orthorhombic In4Sb3Bi (space group Pmm2, #25), +4.5% shear strain between [010] and [001]; GGA-PBE; theoretical band gap: 0.00 eV
Ag3Sb (space group Pmm2); GGA-PBE; density of states within about 0.2 eV of the Fermi level: 0.292 states/eV per atom; mean Fermi velocity: 9.293 10⁵ m/s
orthorhombic YbSi (space group Cmcm, #63), +1% biaxial strain in the (100) plane; r²SCAN; density of states within about 0.2 eV of the Fermi level: 0.319 states/eV per atom; energy relative to the unstrained cell: 1.825 meV/atom; mean in-plane stress, positive in tension: 1.243 GPa
orthorhombic TiFeH2 (space group Cmmm, #65); GGA-PBE; net moment: 0.10 μB/atom
trigonal HgAs2O6 (space group P-31m, #162); RPBE; volume: 12.8 Å³/atom; vs lab value: volume 11.28 Å³/atom (293 K, diffraction)
hexagonal zinc sulphide; r²SCAN; theoretical band gap: 2.78 eV; vs lab value: band gap 3.91 eV (2H, 2 K, gap at Gamma)
AuIn (space group Fm-3m); GGA-PBE; density: 10.90 g/cm³; mean distance to the nearest neighbour: 2.874 Å; lattice constant a: 5.748 Å; shortest distance from Au to another atom: 2.874 Å
tetragonal copper gallium oxide (CuGaO2) (space group P4mm, #99); HSEsol; theoretical band gap: 0.00 eV; vs lab value: CuGaO2 (phase not stated): optical gap 3.6 eV (direct absorption edge, at F and L points)
rhombohedral Sr6Mn2Rh3O15 (space group R32, #155); PBE+U; largest spin moment on one atom: 3.020 μB
zinc-blende GaN (space group F-43m); HSEsol; theoretical band gap: 3.00 eV; vs lab value: band gap 3.28 eV
orthorhombic Cr2PI (space group Pmn21, #31), -1% uniaxial strain along [001]; GGA-PBE; longest distance from Cr to its first shell of neighbours: 2.460 Å; mean transverse strain: 0.308 %
orthorhombic AuSe2NbO7 (space group Cmcm, #63), on the lattice of AgSe2NbO7; PBE+D3(BJ); theoretical smallest direct gap: 0.845 eV
K2NiF4-type Sr2ZrO4, -3% biaxial strain in the (001) plane; GGA-PBEsol; hole mass (harmonic mean over directions): 1.420 m_e; energy relative to the unstrained cell: 25.61 meV/atom; mean in-plane stress, positive in tension: -9.430 GPa
cementite-type triiron boride; SCAN; density of states within about 0.4 eV of the Fermi level: 0.487 states/eV per atom; spin polarisation near the Fermi level: -40.81 %; largest spin moment on one atom: 2.651 μB
trigonal Ga2AlAs3 (space group P3m1, #156); HSE06@PBE; theoretical band gap: 1.73 eV
Ca2OsH6 (space group Fm-3m), +2% biaxial strain in the (110) plane, other dimensions held; MACE-MPA-0 (machine-learned potential); lowest optical phonon at the zone centre (negative if imaginary): 134.1 cm⁻¹